PBEsol predicts that PdSb2 (palladium diantimonide) (Pnnm) (ε_[010] = +1.2%, uniaxial) has a volume per atom of 23.5 Å³/atom. Measurements on unstrained PdSb2 (Pa-3) find a volume of 22.45 Å³/atom (diffraction).
AM05 predicts that SrMgO2 (P4/nmm) has a volume per atom of 13.7 Å³/atom.
PBEsol predicts that NiAs-type ferrous telluride has a volume per atom of 17.3 Å³/atom. In the lab, FeTe (P63/mmc) shows a volume of 17.67 Å³/atom (diffraction).
PBEsol gives HfFe5 (F-43m) a volume per atom of 12.5 Å³/atom.
SCAN+rVV10 predicts that HfSeTe (P3m1) (biaxial ε_∥ = +2%, (0001) plane) has a volume per atom of 28.6 Å³/atom.
r²SCAN predicts that BaAg2Cl8 (I422) has a volume per atom of 29.2 Å³/atom.
rev-vdW-DF2 predicts that PtIr2Cu3 (P-6m2) (+0.75% biaxial strain in the (0001) plane) has a volume per atom of 13.6 Å³/atom.
GFN1-xTB (tight binding) gives NiAs-type aluminum monophosphide (P6_3/mmc) a volume per atom of 17.6 Å³/atom.